DFT results

Within r2SCAN, B2 Cr3 [P4/mbm] is found to have a bulk modulus of 245 GPa. Zr36Ga12CO12 [Pmm2] (no spin) was studied in r2SCAN, where its ρ equals 7.01 g cm⁻³, its E_coh per atom equals 6.06 eV per atom and its DOS(E_F) equals 0.483 per eV per atom. When Ca1 Mo1 O6 Sr2 (P21/c) is measured, the optical gap is 2.7 eV (at room temperature, from the onset of optical absorption) and the band gap is 2.7 eV (powder, diffuse reflectance). Ca1 Mo1 O6 Sr2 [P2_1/c] was studied in HSE06, where its theoretical direct gap E_g^dir equals 3.92 eV, its theoretical band-gap energy (incl. SOC) equals 3.87 eV, its ρ equals 4.92 g cm⁻³ and its ΔE vs. competing phases equals -14 meV/atom. A (10-10) slab of titanium digermanide (TiGe2) [P6_222] was studied in r2SCAN, where its E_surf equals 1.44 J m-2. Within r2SCAN+rVV10, La2CdSe4 [Fd-3m] is found to have a shear modulus of elasticity of 15 GPa and a Young's modulus (Y) of 41 GPa. Pb7Ga16CrTe16Se16 [C2] was studied in HSEsol (remark: the magnetic order is undecided), where its largest atom-resolved magnetic moment equals 3.65 μB and its saturation magnetization equals 0.03 T. Co1 Mo1 Ti4 [Cmmm] was studied in PBEsol, where its cell volume per atom equals 14.7 Å³ per atom. Ir3 Ru4 [R-3m] was studied in r2SCAN, where its ρ equals 16.84 g cm⁻³, its ΔE vs. competing phases equals 49 meV/atom, its E_coh per atom equals 6.66 eV per atom and its DOS(E_F) equals 0.93 per eV per atom. Within r2SCAN, Al1 Co1 U1 [P-62m] is found to have a ΔH_f of -0.29 eV per atom. Within HSE06, GdBiS3 [Pnma] is found to have a theoretical electronic band gap of 2.37 eV. the alpha-vanadium pentoxide(001) surface was studied in r2SCAN, where its adsorption energy of intact CH4 (r²SCAN) equals -0.07 eV. Within r2SCAN, Al5 Ti3 [P4/mmm] (no spin) is found to have a ΔH_f of -0.40 eV per atom. Within RPBE, the Ba4 O3(0001) surface [R-3m] is found to have an adsorption energy of atomic oxygen at the GGA-RPBE level of -2.42 eV, an adsorption energy of atomic chlorine at the GGA-RPBE level of -2.97 eV and a ΔE_O* − ΔE_Cl* (RPBE) of 0.55 eV. dinickel silicide (Ni2Si) [P-62m] was studied in r2SCAN, where its net magnetic moment μ equals 0.00 Bohr magnetons per atom. A neutral Mo vacancy in MoRu3 [P-6m2] was studied in r2SCAN with the RPA's correction, where its formation energy of a neutral vacancy of the least electronegative element, including the random phase approximation correction equals 2.31 eV. the Rh1 S1 Sb1(100) surface [P2_13] was studied in r2SCAN+rVV10, where its VBM depth below vacuum equals 5.08 eV.